Computed values

[HSE] LiK2AsS4 (space group Fddd, no. 70): theoretical energy gap = 3.03 eV
[r²SCAN] Sr2Pt4InSb3 (strontium platinum indium antimonide) (space group P-4m2, no. 115): theoretical energy gap = 0.00 eV
[HSE] Ba3B4H12O3 (space group Cmc21, no. 36): theoretical energy gap = 5.41 eV
[HSE] C12H20Cl2ORuS (space group P-1, no. 2): theoretical energy gap = 3.62 eV
[r²SCAN] intermetallic YCo4In (space group F-43m, no. 216): theoretical energy gap = 0.00 eV
[HSE] TlPbYBr6 (thallium lead yttrium bromide) (space group P-31c, no. 163): theoretical energy gap = 4.32 eV
[HSE] InS (indium sulfide) (space group Pnnm, no. 58): theoretical energy gap = 2.21 eV; vs experimental value: band gap = 2.11 eV (orthorhombic, single crystal, 10 K, optical absorption)
[r²SCAN] CsGe (cesium germanide) (space group I41/acd, no. 142): theoretical energy gap = 1.23 eV
[HSE] BaTm2ZnO5 (barium thulium zinc oxide) (space group Pnma, no. 62) (remark: 4f levels left out): theoretical energy gap = 4.73 eV
[HSE] Ba2GdPaO6 (space group Fm-3m): theoretical energy gap = 5.26 eV
[HSE] Na2Al2ZrS6 (sodium aluminum zirconium sulfide) (space group C2/m, no. 12): theoretical energy gap = 2.43 eV
[HSE] AgAuS2 (silver gold sulfide) (space group C2/m, no. 12): theoretical energy gap = 0.17 eV
[r2SCAN+rVV10] Y6Te5S (space group C2/m, no. 12): theoretical energy gap = 0.00 eV
[HSE] C14H20N2O3 (space group C2, no. 5): theoretical energy gap = 4.85 eV
[HSE] RbKCeF6 (rubidium potassium cerium fluoride) (space group P-31c, no. 163): theoretical energy gap = 5.56 eV
[HSE] NaCaPuBr6 (sodium calcium plutonium bromide) (space group P-31c, no. 163): theoretical energy gap = 3.46 eV